{"formula": "cubic spinel Zn2SiO4", "xc": "SevenNet-l3i5 (machine-learned potential)", "formation energy from the elements [eV per atom]": -1.90, "measured": "Zn2SiO4 (R-3): formation enthalpy = -1643 kJ/mol (298 K, Kubaschewski's thermochemical tables)"}
{"formula": "PtNiGeSi", "sg": "Pm", "xc": "GGA-PBE", "mean atomic volume [Å^3/atom]": 14.2}